With MS0, we obtain for BaNi2O7Ti2 (No. 139) (remark: not the ground state) a maximum local spin moment of 1.701 μ_B.
Calculations on NiNb2O6 (nickel niobate) (No. 12) with RS-DDH yield a maximum local spin moment of 1.748 μ_B.
With hybrid DFT (HSE06), we obtain for F6NiPt (No. 148) ((10-10) in-plane biaxial strain of +0.75%) a maximum local spin moment of 1.805 μ_B, a total energy per atom referenced to zero strain of 0.402 meV/atom and a mean in-plane stress (negative in compression) of 0.682 GPa.
With MN15-L, we obtain for alpha-oxygen (O) a maximum local spin moment of 0.840 μ_B.
Calculations on CrAlSe3 (Cmc21) with PBEsol+SOC yield a maximum local spin moment of 2.968 μ_B and a largest single-atom μ_orb (magnitude) of 0.003 μ_B.
Calculations on HfCrSi2C4 (P3m1) (on the lattice of HfTaSi2C4) with hybrid DFT (HSE06) yield a maximum local spin moment of 2.261 μ_B.
Calculations on Br2CoF2K2 (No. 12) (+2% biaxial strain in (001), no Poisson relaxation) with DFT (r2SCAN) yield a maximum local spin moment of 2.564 μ_B and a mean in-plane stress (negative in compression) of 1.172 GPa.
With LDA (VWN), we obtain for Br4O4Sc3V (No. 42) (at a pressure of 6 GPa) a maximum local spin moment of 1.601 μ_B.
With HSE06+D3(BJ), we obtain for VO2 (vanadium dioxide) (No. 186) a maximum local spin moment of 0.863 μ_B.
Calculations on AgCuO10S4 (No. 2) (fixed CuAgSe4O10 cell) with HSE06+D3(BJ) yield a maximum local spin moment of 0.705 μ_B.
With PBEsol+SOC, we obtain for PuCl3 (plutonium trichloride) (No. 176) a maximum local spin moment of 4.644 μ_B and a largest single-atom μ_orb (magnitude) of 3.408 μ_B.
Experimentally, unstrained CuWO4 (P-1) has an ordered moment of 0.67 μB (for Cu). With OFR2, we obtain for monoclinic wolframite-type copper tungstate ((010) in-plane biaxial strain of +3%) (remark: not the ground state) a maximum local spin moment of 0.631 μ_B.
Calculations on I6Si2V (No. 12) with DFT (r2SCAN) yield a maximum local spin moment of 2.639 μ_B.
Measurements on LaCrO3 (Pnma) find an ordered moment of 2.8 μB (powder, for Cr, neutron diffraction). Calculations on LaCrO3 (lanthanum chromite) (No. 167) with PBEsol+SOC (remark: not the ground state) yield a maximum local spin moment of 2.680 μ_B and a largest single-atom μ_orb (magnitude) of 0.031 μ_B.
With DFT (r2SCAN), we obtain for F6LiOs (No. 149) (remark: doubtful: two programs disagree under PBEsol) a maximum local spin moment of 1.674 μ_B.
With HISS, we obtain for CaF6Mn (No. 148) (uniaxially strained by -3% along [0001]) a maximum local spin moment of 2.651 μ_B, a total energy per atom referenced to zero strain of 1.342 meV/atom and a uniaxial stress σ (positive in tension) of -0.859 GPa.
Calculations on AuMnPt6 (No. 225) with AM05+SOC (remark: not the ground state) yield a maximum local spin moment of 3.830 μ_B and a largest single-atom μ_orb (magnitude) of 0.021 μ_B.
Calculations on CoCu2NPd (No. 123) with HSEsol yield a maximum local spin moment of 1.982 μ_B.
Calculations on F6FeV (No. 148) with optB88-vdW+U+SOC yield a maximum local spin moment of 4.365 μ_B and a largest single-atom μ_orb (magnitude) of 0.056 μ_B.
Calculations on CaMnO8Se2 (No. 12) (fixed CaMnS2O8 cell) with DFT (PBEsol) yield a maximum local spin moment of 4.154 μ_B.
With rMS-RPBEl, we obtain for I6Pb2V (No. 12) a maximum local spin moment of 2.675 μ_B.
Calculations on O6PbRuTe (No. 149) ((0001) in-plane biaxial strain of +1%) with HISS yield a maximum local spin moment of 1.387 μ_B, a total energy per atom referenced to zero strain of 2.788 meV/atom and a mean in-plane stress (negative in compression) of 3.163 GPa.
Calculations on MgVI4 (R-3m) with PBE0 yield a maximum local spin moment of 2.837 μ_B.
With r²SCAN+SOC, we obtain for Br6HOs (No. 12) (at a pressure of 4 GPa) a maximum local spin moment of 1.597 μ_B and a largest single-atom μ_orb (magnitude) of 0.035 μ_B.
With PBEsol+SOC, we obtain for BaFeSeO6 (P312) (on the lattice of BaFeTeO6) (remark: doubtful) a maximum local spin moment of 1.783 μ_B.
With DFT (r2SCAN), we obtain for F2Mn2OSr2Te2 (No. 139) a maximum local spin moment of 4.147 μ_B.
Calculations on ordered MnS0.4Te0.6 (No. 160) (fixed Zn5S2Te3 cell) with HSEsol yield a maximum local spin moment of 4.575 μ_B.
Calculations on Br4FeLi (No. 82) with PBEsol+SOC yield a maximum local spin moment of 3.668 μ_B and a largest single-atom μ_orb (magnitude) of 0.067 μ_B.
With HISS, we obtain for CoF6Ir (No. 148) (at a pressure of 3 GPa) a maximum local spin moment of 2.749 μ_B.
Calculations on F4Rb2V (No. 139) ((001) in-plane biaxial strain of +1%) with LC-ωPBE yield a maximum local spin moment of 2.442 μ_B, a total energy per atom referenced to zero strain of 1.157 meV/atom and a mean in-plane stress (negative in compression) of 1.029 GPa.
Calculations on CsNdS2 (P63/mmc) (-3% biaxial strain in the (0001) plane) with PBEsol+U yield a maximum local spin moment of 2.961 μ_B, a total energy per atom referenced to zero strain of 14.85 meV/atom and a mean in-plane stress (negative in compression) of -2.750 GPa.
With optB86b-vdW+U, we obtain for Cl3FrMn (No. 194) (remark: not the ground state) a maximum local spin moment of 4.591 μ_B.